Benchmark for C2H8ClNS (P21/c)

### Volume
| source | value | notes |
|---|---|---|
| r2SCAN+rVV10 | 10.33 Å³/atom | calculated |
| experiment | 10.78 Å³/atom | 173 K, diffraction |